pyrite-type platinum dibismuthide (Pa$\bar{3}$, no. 205) was studied in PET-MAD-S 1.6 (machine-learned potential), where its lowest zone-center optical phonon frequency (negative if imaginary) equals 41.54 cm^-1.
Hf$_{2}$NbMoN$_{4}$ (P3m1, no. 156) (under biaxial strain of +0.8% in the (0001) plane) was studied in PET-OMat-S (machine-learned potential), where its energy difference ΔE with respect to the unstrained lattice equals 1.747 meV atom⁻¹ and its average in-plane stress (tensile positive) equals 3.060 GPa.
Within DFT-PBEsol, tetrataenite (NiFe) is found to have a polycrystalline P-wave velocity of 6.197 km/s, a polycrystalline shear wave velocity of 3.384 km/s and a θ$_{D}$ from elastic constants of 508.9 K. Measurements on NiFe (alloy, Fm-3m) find a Debye temperature of 419 K (from elastic constants, from low-temperature single-crystal elastic constants).
Within HSE06@PBE, a freestanding sheet of Sb$_{2}$S$_{3}$ (antimony sulfide) (uniaxial strain ε$_{xx}$ = +1.6%, x ∥ shortest lattice vector) is found to have an ionization energy of 6.24 eV.
Within hybrid DFT (HSE06), SnCdSSe (Pmm2, no. 25) is found to have a theoretical VBM–CBM gap of 0.93 eV.
Within DFT (r2SCAN), NaBiTi$_{2}$O$_{6}$ (bismuth sodium titanate) (C2/m, no. 12) (+2% (100) biaxial strain, out-of-plane dimension fixed) is found to have a mean nearest-neighbour (NN) spacing of 1.956 Å, a shortest Bi nearest-neighbour distance of 2.333 Å and a longest Bi–neighbour distance in the first coordination sphere of 2.388 Å.
zinc-blende cuprous chloride (uniaxially strained by +1% along [001]) was studied in GFN1-xTB (tight binding), where its lowest zone-center optical phonon frequency (negative if imaginary) equals 216.4 cm^-1.
Within DFT-PBE, Pd6GeSi2 (P-6) (-1.5% uniaxial strain along [0001]) is found to have a lattice parameter along the a axis of 6.661 Å, a unit cell dimension c of 3.451 Å, a density of 9.610 g/cm3, a mean nearest-neighbour (NN) spacing of 2.499 Å, a shortest Pd nearest-neighbour distance of 2.449 Å and a longest Pd–neighbour distance in the first coordination sphere of 2.946 Å.
CdS (I-4m2) (on the lattice of MnS) was studied in DFT (LDA) (remark: doubtful), where its conduction-band effective mass equals 0.15 m0. In experiments on unstrained CdS (phase not stated), the electron mass is 0.2 m_e (isotropic).
Ti$_{2}$CSn MAX phase was studied in DFT-PBEsol, where its lowest zone-center optical phonon frequency (negative if imaginary) equals 70.74 cm^-1.
Mg4SSeTe2 (Cm) was studied in PET-OMAD-S (machine-learned potential), where its bulk elastic modulus equals 41 GPa.
ordered Sn$_{0.2}$Si$_{0.8}$C (P3m1, no. 156) (uniaxially strained by +1.5% along [11$\bar{2}$0]) was studied in GFN1-xTB (tight binding) (remark: doubtful), where its conduction-band effective mass equals 0.75 m0.
Within LAK, GeHg$_{2}$SnO$_{5}$ (P3m1, no. 156) is found to have a DOS within ~0.2 eV of E$_{F}$ of 0.161 states/eV per atom.
Within DFT-PBEsol, a sheet of WCSe (+3% biaxial strain in its plane) is found to have a mean nearest-neighbour (NN) spacing of 2.051 Å, a distance between the outermost atomic planes of 3.985 Å, a shortest C nearest-neighbour distance of 2.006 Å and a longest C–neighbour distance in the first coordination sphere of 2.141 Å.
NiO (nickel(II) oxide) (P4/nmm, no. 129) was studied in rev-vdW-DF2, where its density equals 5.973 g/cm3, its mean nearest-neighbour (NN) spacing equals 1.901 Å, its lattice parameter along the a axis equals 3.718 Å, its unit cell dimension c equals 3.003 Å and its average distance from the Ni site to its 4 nearest neighbors equals 1.901 Å. As measured, NiO (halite, Fm-3m) has a density of 6.85 g/cm³ (calculated from molar volume).
Ti2NbVSe8 (Pmmm) was studied in DFT (r2SCAN), where its DOS within ~0.4 eV of E$_{F}$ equals 0.451 states/eV per atom, its spin polarization near the Fermi level equals 48.30 % and its max. atomic spin moment m$_{s}$ equals 1.587 μB.
B4NAsSb2 (R3m) was studied in DFT (LDA), where its density equals 5.644 g/cm3, its mean nearest-neighbour (NN) spacing equals 1.940 Å, its lattice parameter along the a axis equals 3.403 Å, its unit cell dimension c equals 33.06 Å and its mean distance between the B site and its first-shell neighbors equals 2.045 Å.
FeCoNi$_{2}$ (R$\bar{3}$m, no. 166) was studied in LAK, where its DOS within ~0.2 eV of E$_{F}$ equals 0.849 states/eV per atom, its Fermi velocity averaged over the Fermi surface equals 3.689 10⁵ m/s, its spin polarization near the Fermi level equals -72.36 % and its max. atomic spin moment m$_{s}$ equals 2.859 μB.
Within DFT-PBEsol, Mn$_{3}$Sn (P6$_{3}$/mmc, no. 194) (under biaxial strain of -0.8% in the (0001) plane) is found to have a mean atomic volume of 13.1 Å^3/atom.
Within DFT-PBEsol, ordered Hf$_{0.5}$Ti$_{0.5}$O$_{2}$ (I$\bar{4}$m2, no. 119) (uniaxially strained by +2% along [001]) is found to have an energy difference ΔE with respect to the unstrained lattice of 1.819 meV atom⁻¹ and a stress along the uniaxial loading direction (positive for tension) of 2.492 GPa.
LiAgClBr (P4/mmm, no. 123) (+2.4% (100) biaxial strain, out-of-plane dimension fixed) was studied in DFT-PBE (remark: without LO-TO splitting), where its ω$_{max}$(Γ) equals 134 cm^-1.
ordered Mg$_{0.5}$Zn$_{0.5}$O (R$\bar{3}$m, no. 166) was studied in DFT-PBEsol (remark: without LO-TO splitting), where its ω$_{max}$(Γ) equals 535 cm^-1.
Ge2ZrTiO6 (P4mm) was studied in LAK (remark: doubtful: it includes the strain energy of another functional's geometry), where its energy relative to the Pmm2 phase equals -7.61 meV atom⁻¹.
Zn$_{3}$SeTe$_{2}$ (I$\bar{4}$m2, no. 119) (uniaxially strained by +1.2% along [001]) was studied in PBE0@PBE, where its theoretical VBM–CBM gap equals 2.65 eV.
Within DFT-PBEsol, Ga4Cl7 (R-3m) is found to have a mean atomic volume of 25.8 Å^3/atom.
In2SeS (Pmn21) (-1.6% biaxial strain in the (001) plane) was studied in MACE-MPA-0 (machine-learned potential), where its mean atomic volume equals 26.3 Å^3/atom.
SnO$_{2}$ (stannic oxide) (P3$_{1}$21, no. 152) was studied in HSE06@PBE, where its theoretical VBM–CBM gap equals 3.25 eV. When SnO2 (tetragonal, P42/mnm) is measured, the band gap is 3.6 eV.
Be2Zn3SeTe4 (Imm2) was studied in PET-MAD-S 1.6 (machine-learned potential), where its mean atomic volume equals 24.9 Å^3/atom.
Within DFT-PBEsol, LiCd$_{5}$O$_{3}$F$_{5}$ (R3m, no. 160) (under biaxial strain of -1% in the (0001) plane) is found to have a lattice parameter along the a axis of 6.630 Å, a unit cell dimension c of 16.29 Å, a density of 5.720 g/cm3, a mean nearest-neighbour (NN) spacing of 2.137 Å, a shortest O nearest-neighbour distance of 2.121 Å and a longest O–neighbour distance in the first coordination sphere of 2.232 Å.
Within WC, HfNbCN (R3m) (+3% uniaxial strain along [1-100]) is found to have a DOS within ~0.2 eV of E$_{F}$ of 0.344 states/eV per atom and a Fermi velocity averaged over the Fermi surface of 6.476 10⁵ m/s.
Zr$_{3}$Sc (Pm$\bar{3}$m, no. 221) was studied in DFT (LDA), where its Fermi-level density of states equals 1.433 states/eV per atom.
Within DFT-PBE, Cd$_{2}$HfSnO$_{6}$ (R3, no. 146) is found to have a mean atomic volume of 13.0 Å^3/atom.